First-principles data

nickel stannate in R3c | r²SCAN | total magnetic moment per atom 0.00 Bohr magnetons per atom
CoFePtNi in Pmmm | PBE | total magnetic moment per atom 1.38 Bohr magnetons per atom [experiment: Fe0.25Co0.25Ni0.25Pt0.25 (alloy, Fm-3m): saturation moment per atom 1.456 μB (50 K, isothermal magnetization curve)]
Sr₄MoFe₃O₁₂ in P4/mmm, -1.5% strain applied along the [100] axis | PBEsol | total magnetic moment per atom 0.50 Bohr magnetons per atom
Hf3Cr3C4 in P3m1 | r²SCAN | total magnetic moment per atom 0.67 Bohr magnetons per atom